Calculated properties

Task: estimate the PBEsol result for Rb3Ge3Br2ClI6 in Cm.
Answer: hole mass (harmonic mean over directions) 0.073 m_e

Q: What does r2SCAN give for Sn on the In site (Sn_In) in fluorite-type PtIn2 (1 in 16)?
A: The substitution energy is 0.11 eV.

Q: What does PBE+D3(BJ) give for As on the S site (As_S) (site 2 of 2) in In3GaSe2S2 in P3m1 (1 in 8)?
A: The lattice constant a is 3.925 Å, the lattice constant c is 15.90 Å, the mean distance from the doped site to its 3 nearest neighbours is 2.589 Å and the change in volume per atom is -0.079 %.

Task: estimate the PBE result for a sheet of WMo3O12 in Amm2 (2 layers) (remark: doubtful: the gap is so narrow that the bands may be crossed or inverted).
Answer: calculated smallest direct gap 0.889 eV

Task: estimate the SevenNet-0 (machine-learned potential) result for P on the O site (P_O) (site 1 of 2) in HfZrGe2O8 in I-4 (1 in 16).
Answer: substitution energy 6.49 eV

Q: What does PBE+D4 give for a neutral As vacancy (next to 2 Al and 2 Ga) in GaAl4As5 in Imm2 (30-atom cell, from the pure elements) (remark: doubtful: it includes the strain energy of another functional's geometry)?
A: The formation energy is 3.72 eV.

Task: estimate the PBEsol result for Ni3In2Sb2 in Cm.
Answer: density of states within about 0.4 eV of the Fermi level 0.485 states/eV per atom

Task: estimate the MACE-MPA-0+D3(BJ) (machine-learned potential) result for a neutral vacancy on the Se sublattice (V_Se) (site 7 of 7) in W4Se7Te in Pm (24-atom cell, from the pure elements).
Answer: formation energy 3.11 eV

Q: What does PBE give for a neutral B antisite on the As site (B_As) in boron arsenide in I-4m2 (under -0.8% of biaxial strain in the (001) plane, 32-atom cell, B-rich)?
A: The formation energy is 2.32 eV.

Task: estimate the PBEsol+D3 result for BiSbS3 in C2/m (remark: doubtful: it includes the strain energy of another functional's geometry).
Answer: formation energy -0.44 eV per atom

Task: estimate the PBEsol result for a (11-20) film of LiGaS2 (about 8 Å thick (on the ordered crystal's own axes), with O for the outermost S).
Answer: electron affinity 3.55 eV

Q: What does PBEsol give for the Th2Ag(1 0 1) surface in I4/mcm (6.8 Å film)?
A: The work function is 3.39 eV.

Task: estimate the HSE03 result for a neutral S vacancy in Y2ZnS4 in Fd-3m (28-atom cell).
Answer: calculated widest gap near the Fermi level 1.347 eV and calculated gap between filled and empty levels 1.347 eV

Q: What does PBE give for the HfPtBi(1 1 0) surface in I4mm (7.2 Å film)?
A: The work function is 3.90 eV.

Q: What does LDA give for SbAs7S12 in Pm (remark: doubtful: it includes the strain energy of another functional's geometry)?
A: The formation energy is -0.24 eV per atom.

Task: estimate the PBEsol result for a neutral interstitial N atom (N_i) in TiTaNbC3 in P3m1 (24-atom cell).
Answer: density of states within about 0.4 eV of the Fermi level 0.302 states/eV per atom

Task: estimate the HSE06@PBE result for a sheet of In2TeSe in C2/m (2 layers).
Answer: electron affinity 3.81 eV

Task: estimate the r²SCAN+D3(BJ) result for a sheet of MgZnI4 in P2/m (2 layers).
Answer: ionization energy 6.53 eV

Task: estimate the SevenNet-0 (machine-learned potential) result for Fe3Si in Pm-3m.
Answer: formation energy -0.34 eV per atom
Experiment gives Fe3Si (Fm-3m) a formation enthalpy of -81 kJ/mol, or -0.21 eV/atom.

Q: What does r2SCAN give for F on the O site (F_O) (site 3 of 3) in titanium dioxide in C2221 (1 in 24) (remark: doubtful: the moment doesn't fit the electron count, so bands are partly filled on this k-mesh)?
A: The net spin moment of the cell is 0.515 μB and the largest spin moment on one atom is 0.108 μB.

Q: What does PET-OMAD-S (machine-learned potential) give for Se on the Br site (Se_Br) in Au2BrI in Amm2 (1 in 8) (remark: doubtful: it includes the strain energy of another functional's geometry)?
A: The substitution energy is 0.83 eV.

Q: What does PET-OMAD-S (machine-learned potential) give for PbCdSe2 in R-3m?
A: The shear modulus (Hill average) is 24.06 GPa, the Young's modulus (Hill average) is 63.29 GPa, the elastic constant C11 is 85.15 GPa, the elastic constant C12 is 41.02 GPa, the elastic constant C13 is 43.28 GPa and the elastic constant C33 is 88.77 GPa.

Task: estimate the PBEsol result for the perovskite barium zirconium sulfide(1 0 0) surface in Pnma (3.5 Å film).
Answer: electron affinity 4.13 eV

Q: What does TPSS give for the InGaSb2(11-20) surface in P3m1 (9.1 Å film)?
A: The calculated band gap is 0.98 eV.
Measurements on bulk Ga0.5In0.5Sb (alloy, F-43m) find a band gap of 0.34 eV.

Q: What does WC give for the (001) surface of rutile CrO2 in P42/mnm (5.8 Å film)?
A: The largest spin moment on one atom is 2.622 μB.

Q: What does r²SCAN+D3(BJ)-ATM give for the (11-20) surface of Li2TaNbO6 in R-3 (7.7 Å film)?
A: The electron affinity is 4.00 eV.

Q: What does PBE give for FeNi3Si2 in Amm2 (remark: doubtful: it includes the strain energy of another functional's geometry)?
A: The energy of mixing from Fe2Si and Ni2Si in the I4/mmm structure is 53.27 meV/atom.

Task: estimate the PBE result for the SnSiO4(1 0 0) surface in P-421m (9.1 Å film).
Answer: surface energy 0.74 J/m²

Q: What does PBEsol give for bcc tantalum?
A: The volume is 17.7 Å³ per atom.
As measured, it has a volume of 18.06 Å³/atom (diffraction).

Q: What does SCAN give for the AgCuAs2Te2(1 0 0) surface in Pmn21 (6.5 Å film) (remark: doubtful: it includes the strain energy of another functional's geometry)?
A: The surface energy is 0.24 J/m².

Q: What does PBEsol give for NbWO4 in Cmmm?
A: The volume is 11.3 Å³ per atom.

Task: estimate the PBE+U result for a (1 0 0) slab of sodium cuprate(III) in C2/m (11.5 Å film) (remark: doubtful: it includes the strain energy of another functional's geometry).
Answer: surface energy 0.33 J/m²